Simulation summary

compound & space group & case & method & remark & result & experiment \\
\hline
Ba2Pb4HfO8 & I4/mmm & at 6 GPa & r2SCAN & - & theoretical minimum direct band gap 1.188 eV & - \\
Sr$_{2}$Al$_{2}$O$_{5}$ & P4/mmm, #123 & - & rigid-ion Morse (force field) & - & atomic volume 12 Å^3/atom & - \\
Pd$_{3}$CoPtNi$_{5}$ & Pm, #6 & biaxial ε$_{∥}$ = +3%, (001) plane & r2SCAN & - & DOS near E$_{F}$ (about ±0.2 eV) 0.960 states/eV per atom; spin polarisation near the Fermi level -69.88 %; maximum spin magnetic moment on a single atom 2.017 μ_B & - \\
La$_{2}$Pd$_{4}$Ga$_{3}$Si & P$\bar{4}$m2, #115 & - & HSE06 & - & theoretical band gap E$_{g}$ 0.0 eV & - \\
RbKAgP & P21/m & - & HSE06 & - & E$_{form}$ -0.4 eV atom⁻¹ & - \\
Hf$_{3}$CoNi$_{2}$Si$_{3}$ & P3m1, #156 & - & LAK & doubtful: it includes the strain energy of another functional's geometry & E$_{form}$ -0.3 eV atom⁻¹ & - \\
Li8SnPbO8 & Amm2 & - & PBEsol & - & atomic volume 11 Å^3/atom & - \\
In$_{4}$GaAs$_{4}$Bi & R3m, #160 & - & WC & - & theoretical band gap E$_{g}$ 0.0 eV & - \\
bcc tungsten & - & -2.25% [111] uniaxial strain & HSE06 & - & theoretical band gap E$_{g}$ 0.0 eV & unstrained W (Im-3m): band gap 0 eV (a metal, no gap) \\
HfMnCoRh & F-43m & - & PBEsol & - & atomic volume 14 Å^3/atom & - \\
CdPb$_{2}$ZnO$_{4}$ & Imm2, #44 & under 5 GPa & LDA & - & CBM effective mass 0.57 m_e & - \\
Cu4Cd2SnSiS2Se6 & Cm & - & r2SCAN0 & - & theoretical minimum direct band gap 2.116 eV & - \\
NiAs-type magnesium telluride & P6$_{3}$/mmc, #194 & (0001)-plane biaxial strain: +4.5%, cell clamped out of plane & HSE06 & - & theoretical minimum direct band gap 1.771 eV; harmonic mean of the directional hole effective masses 0.277 m_e; energy relative to the unstrained structure 37.16 meV atom⁻¹; average in-plane normal stress (+ tensile, − compressive) 4.603 GPa & unstrained MgTe (F-43m): band gap 3.6 eV \\
Sn$_{2}$Ge$_{5}$Se$_{7}$ & R$\bar{3}$m, #166 & - & PBEsol & - & E$_{form}$ -0.3 eV atom⁻¹ & - \\
USbAs & P4/nmm, #129 & - & PET-OMat-S (machine-learned potential) & - & wavenumber of the lowest-lying optical phonon at the Brillouin zone centre (negative if imaginary) 48.46 cm^-1 & - \\
PbGe$_{2}$SSe$_{2}$ & Imm2, #44 & - & AK13 & - & median of the optical transition energies 3.225 eV & - \\